Within hybrid DFT (HSE06), the (101) surface of La5YAg4 [P4/mmm] (11.0 Å film) is found to have a theoretical bandgap of 0.00 eV.

Within BLYP, ordered Cd₀.₅Zn₀.₅GeO₃ (001) [C2/c] (10.6 Å thick layer) is found to have a theoretical bandgap of 1.27 eV.

ZrTa₂ (101̄0) [P6₃/mmc] (14.4 Å thick layer) was studied in HISS, where its theoretical bandgap equals 0.00 eV.

Within DFT (r2SCAN), ordered Hf₂.₅Zr₁.₅PtCu [Cm] is found to have a theoretical bandgap of 0.00 eV.

Within DFT (r2SCAN), PtAuCuIn (100) [I4̄m2] (9.9 Å thick layer) is found to have a theoretical bandgap of 0.00 eV.

Be2Zn2Te3Se [Pm] was studied in DD-r2SCANH, where its theoretical bandgap equals 2.58 eV.

Within hybrid DFT (HSE06), a (010) film of MgPd₃P (thickness ≈ 8 Å, indices referred to the ordered cell, Li substituted for the outermost Mg) is found to have a theoretical bandgap of 0.00 eV.

Within DD-PBE0, ordered Hf₀.₂₅Zr₀.₇₅Cl₂ [Cm] is found to have a theoretical bandgap of 1.29 eV.

Within optB88-vdW, La₂IrRhB₂N₂ [P4̄m2] is found to have a theoretical bandgap of 0.00 eV.

Within DFT (r2SCAN), the (010) surface of RhCoCuAl3 [Amm2] (8.3 Å film) is found to have a theoretical bandgap of 0.00 eV.

Within hybrid DFT (HSE06), the (10-11) surface of Ni6Ga8Al [R-3] (11.1 Å film) is found to have a theoretical bandgap of 0.00 eV.

KNaPdSe₂ [Cmc2₁] was studied in hybrid DFT (HSE06), where its theoretical bandgap equals 1.85 eV.

Within DFT-LDA, Sn₂HgBi₂ (100) [P1̄] (17.6 Å thick layer) is found to have a theoretical bandgap of 0.00 eV.

Within DFT (PBEsol), CsFeI₃ [C2/m] (remark: doubtful: the gap is so narrow that the bands may be crossed or inverted) is found to have a theoretical bandgap of 0.06 eV.

Within HSE12s+SOC, a (10-10) film of Ba₂YS₃ (thickness ≈ 14 Å, indices referred to the ordered cell, Ca substituted for the outermost Ba) is found to have a theoretical bandgap of 0.00 eV.

Within vdW-DF3-opt1, Zr₂TiNi₄Ge₄ [Immm] is found to have a theoretical bandgap of 0.00 eV.

Within HSE12s, MgLa₂ (001) [Cmcm] (5.7 Å thick layer) is found to have a theoretical bandgap of 0.00 eV.

LaBiO₂Te (100) [I4mm] (6.1 Å thick layer) was studied in DFT (PBEsol), where its theoretical bandgap equals 0.20 eV.

The (010) surface of Cd4HgTe5 [Cm] (4.6 Å film) was studied in hybrid DFT (HSE06), where its theoretical bandgap equals 2.54 eV. In the lab, bulk Cd4HgTe5 (alloy, F-43m) shows a band gap of 1.05 eV (300 K, optical transmission).

Within hybrid DFT (HSE06), Zr2PtGa2 [P4/mbm] is found to have a theoretical bandgap of 0.00 eV.

TlCdInBr₆ (112̄0) [P312] (14.0 Å thick layer) was studied in hybrid DFT (HSE06), where its theoretical bandgap equals 3.84 eV.

The (11-20) surface of Zr2GaC [R3m] (4.9 Å film) was studied in hybrid DFT (HSE06), where its theoretical bandgap equals 0.00 eV.

BaRh₂In [R3̄m] was studied in HISS, where its theoretical bandgap equals 0.00 eV.

A (001) film of Tl₂ZrBr₆ (thickness ≈ 12 Å, indices referred to the ordered cell, I substituted for the outermost Br) was studied in GW (G0W0 from PBE), where its theoretical bandgap equals 4.40 eV.